How well do first-principles methods describe Na2AlSi3O8(OH) (P-1)?

Density: calculated: r2SCAN 2.53 g/cm³ | lab: 2.48 g/cm³ (ussingite, measured specific gravity); 2.53 g/cm³ (ussingite, calculated from X-ray cell)
Volume: calculated: r2SCAN 12.42 Å³/atom | lab: 12.48 Å³/atom (diffraction)